* AlBaCuS3 [Cmcm]: MACE-MPA-0 (machine-learned potential) isotropic shear modulus μ (Hill approximation) 28.40 GPa, Young's modulus (Voigt–Reuss–Hill average) 72.89 GPa, Voigt-Reuss-Hill Poisson ratio ν_VRH 0.283, aggregate compressional wave velocity V_P 4.657 km s⁻¹, speed of sound (shear waves, polycrystal) 2.560 km s⁻¹, Debye temperature from elastic constants 309.4 K
* TaNi3Si2 [C2/m]: PET-OMat-S (machine-learned potential) isotropic shear modulus μ (Hill approximation) 69.37 GPa, Young's modulus (Voigt–Reuss–Hill average) 186.2 GPa, Voigt-Reuss-Hill Poisson ratio ν_VRH 0.342, aggregate compressional wave velocity V_P 5.638 km s⁻¹, speed of sound (shear waves, polycrystal) 2.764 km s⁻¹, Debye temperature from elastic constants 397.2 K
* CdCu2I4 [I-42m]: MACE-MPA-0+D3(BJ) (machine-learned potential) isotropic shear modulus μ (Hill approximation) 9.06 GPa, Young's modulus (Voigt–Reuss–Hill average) 23.95 GPa, elastic tensor component C11 29.99 GPa, elastic tensor component C12 21.59 GPa, elastic tensor component C13 18.16 GPa, elastic tensor component C33 26.27 GPa
* Co2FeRh [I-4m2]: SevenNet-l3i5 (machine-learned potential) isotropic shear modulus μ (Hill approximation) 60.12 GPa, Young's modulus (Voigt–Reuss–Hill average) 161.6 GPa, elastic tensor component C11 209.4 GPa, elastic tensor component C12 174.3 GPa, elastic tensor component C13 127.8 GPa, elastic tensor component C33 271.4 GPa
* BeZn6Se7 [R3m]: PET-OMat-S (machine-learned potential) isotropic shear modulus μ (Hill approximation) 28.85 GPa, Young's modulus (Voigt–Reuss–Hill average) 74.13 GPa, elastic tensor component C11 100.2 GPa, elastic tensor component C12 37.86 GPa, elastic tensor component C13 31.78 GPa, elastic tensor component C33 113.3 GPa
* In2Pd3Sc [P4/mmm]: PET-OMat-S (machine-learned potential) isotropic shear modulus μ (Hill approximation) 29.70 GPa, Young's modulus (Voigt–Reuss–Hill average) 81.35 GPa, elastic tensor component C11 120.1 GPa, elastic tensor component C12 100.6 GPa, elastic tensor component C13 88.31 GPa, elastic tensor component C33 141.7 GPa
* CuMn4Sc5 [P4/mmm]: SevenNet-0 (machine-learned potential) isotropic shear modulus μ (Hill approximation) 16.79 GPa, Young's modulus (Voigt–Reuss–Hill average) 46.05 GPa, elastic tensor component C11 83.16 GPa, elastic tensor component C12 38.86 GPa, elastic tensor component C13 50.30 GPa, elastic tensor component C33 94.78 GPa
* Ca2Se3 [P-1]: GGA-PBEsol isotropic shear modulus μ (Hill approximation) 18.80 GPa, Young's modulus (Voigt–Reuss–Hill average) 49.61 GPa, Voigt-Reuss-Hill Poisson ratio ν_VRH 0.320, aggregate compressional wave velocity V_P 4.151 km s⁻¹, speed of sound (shear waves, polycrystal) 2.137 km s⁻¹
* I2O2Sr2Zn [C2/m]: DFT-LDA isotropic shear modulus μ (Hill approximation) 22.85 GPa, Young's modulus (Voigt–Reuss–Hill average) 58.89 GPa, Voigt-Reuss-Hill Poisson ratio ν_VRH 0.289, aggregate compressional wave velocity V_P 3.755 km s⁻¹, speed of sound (shear waves, polycrystal) 2.046 km s⁻¹
* N6TaW4Zr [P-6m2]: MACE-MPA-0 (machine-learned potential) isotropic shear modulus μ (Hill approximation) 148.2 GPa, Young's modulus (Voigt–Reuss–Hill average) 389.5 GPa, elastic tensor component C11 540.1 GPa, elastic tensor component C12 249.8 GPa, elastic tensor component C13 222.0 GPa, elastic tensor component C33 681.6 GPa
* NaWF6 [Fm-3m]: PET-OMat-S (machine-learned potential) isotropic shear modulus μ (Hill approximation) 9.01 GPa, Young's modulus (Voigt–Reuss–Hill average) 23.83 GPa, elastic tensor component C11 52.11 GPa, elastic tensor component C12 7.58 GPa, elastic tensor component C44 4.39 GPa, Voigt-Reuss-Hill Poisson ratio ν_VRH 0.323
* Mo8Ni [I4/mmm]: EAM (force field) isotropic shear modulus μ (Hill approximation) 111.5 GPa, Young's modulus (Voigt–Reuss–Hill average) 287.9 GPa, elastic tensor component C11 374.3 GPa, elastic tensor component C12 152.3 GPa, elastic tensor component C13 150.4 GPa, elastic tensor component C33 408.9 GPa
* HfO6SnZr [P3m1]: MACE-MPA-0 (machine-learned potential) isotropic shear modulus μ (Hill approximation) 94.28 GPa, Young's modulus (Voigt–Reuss–Hill average) 250.3 GPa, elastic tensor component C11 374.6 GPa, elastic tensor component C12 156.2 GPa, elastic tensor component C13 208.3 GPa, elastic tensor component C33 289.0 GPa
* F6NNbO2 [C2/m]: SevenNet-l3i5+D3(BJ) (machine-learned potential) (remark: doubtful: it relaxed to a cell whose proportions differ from the given one's by over 8%) isotropic shear modulus μ (Hill approximation) 4.99 GPa, Young's modulus (Voigt–Reuss–Hill average) 12.30 GPa, Voigt-Reuss-Hill Poisson ratio ν_VRH 0.231
* Al2Ir2Mg [Pmmn]: PET-MAD-S 1.6 (machine-learned potential) isotropic shear modulus μ (Hill approximation) 53.56 GPa, Young's modulus (Voigt–Reuss–Hill average) 141.9 GPa, Voigt-Reuss-Hill Poisson ratio ν_VRH 0.324, aggregate compressional wave velocity V_P 4.667 km s⁻¹, speed of sound (shear waves, polycrystal) 2.379 km s⁻¹, Debye temperature from elastic constants 313.4 K
* Ag2B [P63/mmc]: MACE-MPA-0 (machine-learned potential) isotropic shear modulus μ (Hill approximation) 24.29 GPa, Young's modulus (Voigt–Reuss–Hill average) 65.70 GPa, elastic tensor component C11 92.01 GPa, elastic tensor component C12 53.96 GPa, elastic tensor component C13 63.11 GPa, elastic tensor component C33 143.1 GPa
* Cl6RhSr [R-3m]: SevenNet-0 (machine-learned potential) isotropic shear modulus μ (Hill approximation) 5.50 GPa, Young's modulus (Voigt–Reuss–Hill average) 14.55 GPa, elastic tensor component C11 13.95 GPa, elastic tensor component C12 6.81 GPa, elastic tensor component C13 15.00 GPa, elastic tensor component C33 57.41 GPa
* MoCu5 [Cmmm]: EAM (force field) (remark: doubtful: it relaxed to a cell whose proportions differ from the given one's by over 8%) isotropic shear modulus μ (Hill approximation) 35.07 GPa, Young's modulus (Voigt–Reuss–Hill average) 96.72 GPa, Voigt-Reuss-Hill Poisson ratio ν_VRH 0.379, aggregate compressional wave velocity V_P 4.589 km s⁻¹, speed of sound (shear waves, polycrystal) 2.025 km s⁻¹, Debye temperature from elastic constants 286.6 K
* C2PtU2 [I4/mmm]: MACE-MPA-0 (machine-learned potential) isotropic shear modulus μ (Hill approximation) 59.76 GPa, Young's modulus (Voigt–Reuss–Hill average) 159.7 GPa, elastic tensor component C11 228.1 GPa, elastic tensor component C12 160.3 GPa, elastic tensor component C13 101.8 GPa, elastic tensor component C33 274.9 GPa
* antifluorite magnesium germanide [Fm-3m]: r2SCAN meta-GGA isotropic shear modulus μ (Hill approximation) 50.14 GPa, Young's modulus (Voigt–Reuss–Hill average) 116.1 GPa, elastic tensor component C11 125.2 GPa, elastic tensor component C12 22.27 GPa, elastic tensor component C44 49.26 GPa [lab value: shear modulus 46.9 GPa (single crystal, isotropic average of measured single-crystal elastic constants), C11 117.9 GPa (sound velocities), C12 23 GPa (sound velocities), C44 46.5 GPa (sound velocities)]
* Ni4Ta [I4/m]: MACE-MPA-0 (machine-learned potential) isotropic shear modulus μ (Hill approximation) 78.35 GPa, Young's modulus (Voigt–Reuss–Hill average) 207.7 GPa, elastic tensor component C11 280.0 GPa, elastic tensor component C12 146.6 GPa, elastic tensor component C13 170.2 GPa, elastic tensor component C33 253.3 GPa
* O3PbZn2 [Immm], on the lattice of BaZn2O3: optB88-vdW isotropic shear modulus μ (Hill approximation) 37.39 GPa, Young's modulus (Voigt–Reuss–Hill average) 99.76 GPa, Voigt-Reuss-Hill Poisson ratio ν_VRH 0.334, aggregate compressional wave velocity V_P 4.367 km s⁻¹, speed of sound (shear waves, polycrystal) 2.181 km s⁻¹
* Mo15Ti [Pm-3m]: GGA-PBEsol isotropic shear modulus μ (Hill approximation) 125.8 GPa, Young's modulus (Voigt–Reuss–Hill average) 326.9 GPa, elastic tensor component C11 490.2 GPa, elastic tensor component C12 162.9 GPa, elastic tensor component C44 105.4 GPa, Voigt-Reuss-Hill Poisson ratio ν_VRH 0.300
* AuK5O2Pt [P4/mmm]: r2SCAN meta-GGA isotropic shear modulus μ (Hill approximation) 13.53 GPa, Young's modulus (Voigt–Reuss–Hill average) 34.54 GPa, elastic tensor component C11 53.11 GPa, elastic tensor component C12 6.10 GPa, elastic tensor component C13 9.30 GPa, elastic tensor component C33 81.16 GPa